BaMgGa3(100) surface in I-4m2, d_slab = 11.3 Å by HISS → density of states within about 0.2 eV of the Fermi energy 0.340 states/eV per atom
G-phase MnAl12 by DFT (LDA) → density of states within about 0.4 eV of the Fermi energy 0.299 states/eV per atom
Ce2U2B3C5 in Pmm2 by DFT-HSE06 (remark: doubtful: it includes the strain energy of another functional's geometry) → mixing enthalpy with respect to Pmm2 U4B3C5 and Pmm2 Ce4B3C5 -9.282 meV per atom
NbC in Amm2 by DFT-PBEsol (remark: doubtful: it relaxed to a cell whose proportions differ from the given one's by over 8%) → Debye temperature derived from elastic moduli 552.4 K [experimental value: NbC (NaCl type, Fm-3m): Debye temperature = 740 K (from elastic constants)]
CoAl2 in P4/mmm, neutral N interstitial, Al-rich environment, 24 atoms per supercell by r2SCAN+rVV10 → formation energy -0.36 eV
Sr3Mg2Cu2As4 in P-3m1, Ca substituting for Mg, 1 in 8 by DFT-HSE06 → substitution energy -0.02 eV
In6GaAs3Sb4 in P1, P dopant on an As site (next to 1 Ga and 3 In), sublattice concentration 1/6 by DFT (LDA) (remark: doubtful: it includes the strain energy of another functional's geometry) → substitution energy 0.11 eV
TaNbO5 in C2, neutral Nb vacancy defect, 28-atom supercell, referenced to the pure elements by vdW-DF (remark: doubtful: it includes the strain energy of another functional's geometry) → formation energy 12.74 eV
In7As3Sb4 in C2/m, Sn dopant on an In site (next to 1 As and 5 Sb), sublattice concentration 1/21 by DFT-r2SCAN → density of states within about 0.4 eV of the Fermi energy 0.482 states/eV per atom
AgCu4(101) surface in P4/nmm, d_slab = 10.7 Å by HSE12s → density of states within about 0.2 eV of the Fermi energy 0.236 states/eV per atom
BaLaSr2Zn in Cmcm by DFT-r2SCAN → heat of formation -0.05 eV per atom
In4NPAs2 in Pmm2, Ge dopant on a P site, sublattice concentration 1/4 by DFT-PBEsol → substitution energy 1.19 eV
Cu2ZnI4 in P-42m, neutral Cu self-interstitial, 28-atom simulation cell by RS-DDH → theoretical width of the largest electronic gap close to E_F 1.447 eV, theoretical occupied-unoccupied gap 0.867 eV, total spin magnetic moment of the cell 1 Bohr magnetons, largest on-site spin moment 0.161 Bohr magnetons [experimental value: Cu2ZnI4 (I-42m): band gap = 3.1 eV (film, optical absorption)]
InSb2S4F, Mg substituting for Sb (5-fold site) in a sheet, 1 in 8 by r2SCAN+D3(BJ)-ATM → substitution energy -1.58 eV
Sn2Ge5Se5Te2 in Imm2 by DFT-r2SCAN → cell length a 4.025 angstrom, b 5.914 angstrom, unit-cell parameter c 30.78 angstrom, density ρ 5.669 g/cc, mean NN distance 2.703 angstrom, mean interatomic distance between tin and its 4 nearest neighbouring atoms 2.887 angstrom
Cs3AuGe4 in Pmmn by DFT-HSE06 → theoretical energy band gap 1.37 eV